- Cu8Al (I4/mmm, tetragonal): DFT (r2SCAN) cell parameter a 7.624 Å, unit-cell edge length c 3.631 Å, mass per unit volume 8.425 g/cm3, mean nearest-neighbor separation 2.531 Å
- Fe3Ni7 (C2/m, monoclinic), under biaxial strain of +4.5% in the (001) plane: DFT (r2SCAN) cell parameter a 13.34 Å, cell parameter along the b axis 3.693 Å, unit-cell edge length c 4.871 Å, mass per unit volume 8.311 g/cm3, mean nearest-neighbor separation 2.430 Å, minimum first-shell distance around Fe 2.426 Å
- TeSeO4 (Ima2, orthorhombic), under biaxial strain of -4.5% in the (100) plane: DFT (r2SCAN) cell parameter a 6.779 Å, cell parameter along the b axis 11.98 Å, unit-cell edge length c 4.231 Å, mass per unit volume 5.228 g/cm3, mean nearest-neighbor separation 1.778 Å, minimum first-shell distance around Te 1.912 Å [lab value: unstrained TeSeO4 (Cc): density = 4.927 g/cm³ (X-ray diffraction)]
- Cu2SnGeO6 (Pmm2, orthorhombic): r2SCAN+D3(BJ) cell parameter a 3.077 Å, cell parameter along the b axis 7.779 Å, unit-cell edge length c 4.959 Å, mass per unit volume 5.798 g/cm3, mean nearest-neighbor separation 1.882 Å, minimum first-shell distance around Sn 1.955 Å
- ZrMoWO8 (Cm, monoclinic): DFT (PBEsol) cell parameter a 9.714 Å, cell parameter along the b axis 6.001 Å, unit-cell edge length c 6.318 Å, mass per unit volume 4.557 g/cm3, mean nearest-neighbor separation 1.803 Å, conventional-cell β 99.09 degrees
- ZrTiSe2H2Br2 (R3m, rhombohedral), under biaxial strain of -1.5% in the (0001) plane: HSE06+D3 cell parameter a 3.425 Å, unit-cell edge length c 41.40 Å, mass per unit volume 5.434 g/cm3, mean nearest-neighbor separation 2.314 Å, minimum first-shell distance around Se 2.568 Å, maximum first-shell Se–neighbour separation r_max 2.701 Å
- BiInO3 (Pna21, orthorhombic), +0.8% [010] uniaxial strain: DFT (r2SCAN) cell parameter a 5.961 Å, cell parameter along the b axis 5.683 Å, unit-cell edge length c 8.397 Å, mass per unit volume 8.683 g/cm3, mean nearest-neighbor separation 2.164 Å, minimum first-shell distance around O 2.141 Å [lab value: BiInO3 (Pna21): a = 5.955, b = 5.602, c = 8.386 Å (diffraction, on the paper's own axes)]
- YAuSnS3 (Cmcm), -0.75% biaxial strain in the (001) plane: DFT (r2SCAN) cell parameter a 4.018 Å, cell parameter along the b axis 14.04 Å, unit-cell edge length c 10.23 Å, mass per unit volume 5.760 g/cm3, mean nearest-neighbor separation 2.518 Å, minimum first-shell distance around Au 2.334 Å
- Nb4O5 (P42/nmc, tetragonal), under biaxial strain of -2.4% in the (110) plane: DFT (r2SCAN) cell parameter a 6.646 Å, unit-cell edge length c 4.695 Å, mass per unit volume 7.239 g/cm3, mean nearest-neighbor separation 2.072 Å, minimum first-shell distance around O 2.056 Å, maximum first-shell O–neighbour separation r_max 2.185 Å [lab value: unstrained Nb4O5 (P42/nmc): a = 6.651, c = 4.814 Å (diffraction)]
- MgSc4Ag2Zn (R-3m, rhombohedral): DFT (r2SCAN) cell parameter a 4.857 Å, unit-cell edge length c 23.82 Å, mass per unit volume 4.968 g/cm3, mean nearest-neighbor separation 2.886 Å
- Zr3Ta2AlC2 (P3m1, trigonal): DFT (r2SCAN) cell parameter a 3.193 Å, unit-cell edge length c 15.03 Å, mass per unit volume 8.594 g/cm3, mean nearest-neighbor separation 2.431 Å
- C10H10FeN4O10 (P-1, triclinic): r2SCAN+rVV10 cell parameter a 4.801 Å, cell parameter along the b axis 6.405 Å, unit-cell edge length c 12.14 Å, mass per unit volume 1.979 g/cm3, mean nearest-neighbor separation 1.175 Å, minimum first-shell distance around N 1.029 Å [lab value: a = 4.929, b = 6.426, c = 12.281 Å (single crystal, 298 K, single-crystal X-ray diffraction, on the paper's own axes)]
- SnPtS2Te2 (P2/m, monoclinic), under biaxial strain of -1.2% in the (001) plane: rev-vdW-DF2 cell parameter a 5.679 Å, cell parameter along the b axis 3.885 Å, unit-cell edge length c 6.717 Å, mass per unit volume 7.119 g/cm3, mean nearest-neighbor separation 2.556 Å, minimum first-shell distance around Pt 2.417 Å
- Sn3Si3C4Ge2 (Cm, monoclinic), under biaxial strain of -1.6% in the (001) plane: DFT (r2SCAN) cell parameter a 6.090 Å, cell parameter along the b axis 10.53 Å, unit-cell edge length c 6.336 Å, mass per unit volume 5.442 g/cm3, mean nearest-neighbor separation 2.044 Å, minimum first-shell distance around C 1.819 Å
- Hf2Pd3Au4 (C2/m), +1.6% uniaxial strain along [010]: DFT (r2SCAN) cell parameter a 9.293 Å, cell parameter along the b axis 4.061 Å, unit-cell edge length c 8.665 Å, mass per unit volume 15.92 g/cm3, mean nearest-neighbor separation 2.808 Å, minimum first-shell distance around Pd 2.763 Å
- PbHgZnTe3 (I4mm, tetragonal), at a pressure of 4 GPa: DFT (r2SCAN) cell parameter a 4.272 Å, unit-cell edge length c 17.80 Å, mass per unit volume 8.750 g/cm3, mean nearest-neighbor separation 2.881 Å, minimum first-shell distance around Te 2.734 Å, maximum first-shell Te–neighbour separation r_max 3.150 Å
- Tl3WO3F3 (R3), at 2 GPa: hybrid DFT (HSE06) cell parameter a 6.484 Å, unit-cell edge length c 15.01 Å, mass per unit volume 8.223 g/cm3, mean nearest-neighbor separation 2.161 Å, minimum first-shell distance around Tl 2.705 Å, maximum first-shell Tl–neighbour separation r_max 3.057 Å
- Ti2VSSe5 (P3m1, trigonal): rev-vdW-DF2 cell parameter a 3.447 Å, unit-cell edge length c 17.88 Å, mass per unit volume 5.177 g/cm3, mean nearest-neighbor separation 2.504 Å, minimum first-shell distance around S 2.374 Å, maximum first-shell S–neighbour separation r_max 2.374 Å
- TaMo2PtSe8 (P2/m, monoclinic): r2SCAN+rVV10 cell parameter a 5.991 Å, cell parameter along the b axis 3.495 Å, unit-cell edge length c 12.40 Å, mass per unit volume 7.669 g/cm3, mean nearest-neighbor separation 2.553 Å, conventional-cell β 90.50 degrees
- Dy2CuGa (P4/mmm), -1.5% uniaxial strain along [001]: DFT (PBEsol) (remark: not the ground state) cell parameter a 3.471 Å, unit-cell edge length c 6.950 Å, mass per unit volume 9.087 g/cm3, mean nearest-neighbor separation 2.989 Å, minimum first-shell distance around Cu 2.971 Å, maximum first-shell Cu–neighbour separation r_max 2.971 Å
- C7H11NO5 (P-1), -2% uniaxial strain along [010]: r2SCAN+D3(BJ) cell parameter a 6.647 Å, cell parameter along the b axis 6.859 Å, unit-cell edge length c 9.802 Å, mass per unit volume 1.536 g/cm3, mean nearest-neighbor separation 1.093 Å, minimum first-shell distance around C 1.079 Å
- Mg2LaSmCu4 (P-6m2, hexagonal), +0.5% [0001] uniaxial strain: DFT (PBEsol) cell parameter a 4.561 Å, unit-cell edge length c 8.682 Å, mass per unit volume 6.286 g/cm3, mean nearest-neighbor separation 2.759 Å, minimum first-shell distance around Sm 2.836 Å, maximum first-shell Sm–neighbour separation r_max 3.365 Å
- ordered Sn0.2Si0.8 (Imm2, orthorhombic): DFT (r2SCAN) cell parameter a 3.997 Å, cell parameter along the b axis 20.07 Å, unit-cell edge length c 5.651 Å, mass per unit volume 3.386 g/cm3, mean nearest-neighbor separation 2.393 Å
- Ni5Cu7 (P3m1, trigonal), at a pressure of 1.5 GPa: DFT (PBEsol) cell parameter a 2.477 Å, unit-cell edge length c 24.44 Å, mass per unit volume 9.441 g/cm3, mean nearest-neighbor separation 2.462 Å, minimum first-shell distance around Ni 2.432 Å, maximum first-shell Ni–neighbour separation r_max 2.490 Å
- La4Pd3Rh (P-1), +1% biaxial strain in the (001) plane: DFT (r2SCAN) cell parameter a 7.532 Å, cell parameter along the b axis 7.548 Å, unit-cell edge length c 7.888 Å, mass per unit volume 8.016 g/cm3, mean nearest-neighbor separation 2.980 Å, minimum first-shell distance around La 2.943 Å
- Na2Sb2SeS3 (Pm): hybrid DFT (HSE06) cell parameter a 7.132 Å, cell parameter along the b axis 3.980 Å, unit-cell edge length c 7.199 Å, mass per unit volume 3.995 g/cm3, mean nearest-neighbor separation 2.650 Å
- ε-Ti2N: DFT (r2SCAN) cell parameter a 4.943 Å, unit-cell edge length c 3.027 Å, mass per unit volume 4.927 g/cm3, mean nearest-neighbor separation 2.075 Å, minimum first-shell distance around Ti 2.075 Å, maximum first-shell Ti–neighbour separation r_max 2.076 Å [lab value: a = 4.946, c = 3.03 Å (β, TiO2 type), density = 4.913 g/cm³ (X-ray density)]
- Hf2TiCrN4 (Pmm2, orthorhombic), under biaxial strain of +0.8% in the (100) plane: DFT (PBEsol) cell parameter a 3.072 Å, cell parameter along the b axis 4.429 Å, unit-cell edge length c 6.126 Å, mass per unit volume 10.22 g/cm3, mean nearest-neighbor separation 2.127 Å, minimum first-shell distance around N 2.061 Å
- Sc2LiAgSe4 (Ima2, orthorhombic): hybrid DFT (HSE06) cell parameter a 9.302 Å, cell parameter along the b axis 9.280 Å, unit-cell edge length c 7.952 Å, mass per unit volume 5.038 g/cm3, mean nearest-neighbor separation 2.614 Å
- Eu3Cu3Sb4 (I-43d): PBE+U cell parameter a 9.973 Å
- Zr2O (P42/mnm, tetragonal): DFT (r2SCAN) cell parameter a 5.404 Å, unit-cell edge length c 3.293 Å, mass per unit volume 6.852 g/cm3, mean nearest-neighbor separation 2.210 Å
- LiSmPd2P2 (P-3m1): DFT (PBEsol) cell parameter a 4.100 Å, unit-cell edge length c 6.593 Å, mass per unit volume 7.477 g/cm3, mean nearest-neighbor separation 2.533 Å, minimum first-shell distance around Pd 2.410 Å, maximum first-shell Pd–neighbour separation r_max 2.589 Å